formula  symmetry  system  functional  remark  result  measured
W3MoS4Se4  P3m1, no. 156  -  PBE+D3(BJ)  -  computed band-gap energy 0.74 eV  -
HgCdSeTe  R3m, no. 160  -  MACE-MPA-0 (machine-learned potential)  -  formation enthalpy -0.38 eV/atom  -
BeBrCl  Ima2, no. 46  +1% uniaxial strain along [001]  PBE+D3(BJ)  -  m_e* 0.42 mₑ  -
rhombohedral bismuth iron oxide  -  at 10 GPa  r2SCAN meta-GGA  -  maximum local spin moment 3.934 μ_B  BiFeO3 (R3c) at ambient pressure: ordered moment = 3.75 μB (for Fe)
sodium metaniobate (NaNbO3)  P4mm, no. 99  -  DFT (PBE)  doubtful: it includes the strain energy of another functional's geometry  formation enthalpy -2.47 eV/atom  NaNbO3 (rhombic, Pbcm): formation enthalpy = -1325 kJ/mol (298 K)
fluorite CdF2  Fm-3m  on the lattice of CaF2  SevenNet-0 (machine-learned potential)  -  longitudinal wave speed c_L in a polycrystal 4.237 km s⁻¹; transverse elastic wave velocity in the polycrystal 1.728 km s⁻¹; elastic Debye temperature θ_D 241.6 K  unstrained CdF2 (CaF2 type, Fm-3m): Debye temperature = 317 K (298 K, diffraction, X-ray Debye-Waller factors); unstrained CdF2 (fluorite, Fm-3m): longitudinal speed of sound = 4.829 km/s (295 K, Hill average of single-crystal constants, ultrasonic pulse), transverse speed of sound = 2.274 km/s (295 K, Hill average of single-crystal constants, ultrasonic pulse)
Cs2Nb2I3Br3  Amm2, no. 38  -1% biaxial strain in the (001) plane  SevenNet-l3i5 (machine-learned potential)  without LO-TO splitting  highest optical phonon frequency at Γ 297 cm-1  -
Be3ZnO4  Amm2, no. 38  +2.25% uniaxial strain along [010]  DFT (PBEsol)  -  m_e* 0.45 mₑ  -
Mg5S4Te  R-3m, no. 166  -  PET-MAD-S 1.6 (machine-learned potential)  -  volume 19.2 A^3/atom  -
AlB7N8  Cmm2  -  PBE+D3(BJ)  -  cell parameter a 5.187 angstrom; length of lattice vector b 12.94 angstrom; lattice parameter c 4.479 angstrom; mass per unit volume 2.372 g cm⁻³; average nearest-neighbor distance 1.471 angstrom  -
Sn  Pm-3m  -  PW91  -  electronic density of states near the Fermi level (within about 0.4 eV) 0.586 states/eV per atom  -
AgMnVO5  Pmn2_1, no. 31  -  PBE+U  -  computed E_g sampled on the k-grid (possibly larger than the full-zone gap, set to 0 when less than 0.1 eV) 0.00 eV  -
Na4LiBr5  I4/mmm, no. 139  -  HSEsol  -  computed minimum direct band gap 5.119 eV  -
ScInN2  P-3m1, no. 164  -  DFT (PBEsol)  -  incompressibility 196 GPa  -
TaWMoP3  Amm2, no. 38  -  r2SCAN meta-GGA  doubtful: it includes the strain energy of another functional's geometry  formation enthalpy -0.70 eV/atom  -
Mo2SSe3  P3m1  +0.75% biaxial strain in the (0001) plane  GW (G0W0 from PBE)  -  computed minimum direct band gap 1.586 eV  -
Ti2SiGe  Pmmm  -2.4% biaxial strain in the (100) plane  DFT (PBE)  -  longest Si bond length in the first coordination shell 2.868 angstrom; out-of-plane strain ε_⊥ for the (100) orientation 2.319 %  -
VCo2Ge  Fm-3m, no. 225  at 8 GPa  DFT (PBEsol)  -  volume 11.1 A^3/atom  -
NbWSi  P-62m, no. 189  -  DFT (PBEsol)  -  incompressibility 246 GPa  -
SnZnTe2  P-6m2, no. 187  -  DFT-LDA  -  formation enthalpy -0.11 eV/atom  -
TaGe  F-43m, no. 216  at 4 GPa  DFT (PBEsol)  -  volume 23.2 A^3/atom  -
La2RuVO6  P4/mmm, no. 123  at 5 GPa  DFT (PBE)  -  ΔV/V_0 -2.528 %  -
NiHg4  Im-3m, no. 229  at 3 GPa  r2SCAN meta-GGA  -  volume 21.8 A^3/atom  -
BiSbSe2Te  C2/m, no. 12  -3% uniaxial strain along [001]  revPBE+D3(BJ)  -  computed minimum direct band gap 0.191 eV  unstrained BiSbSe2Te (alloy, R-3m): band gap = 0.16 eV (300 K, onset of infrared transmittance)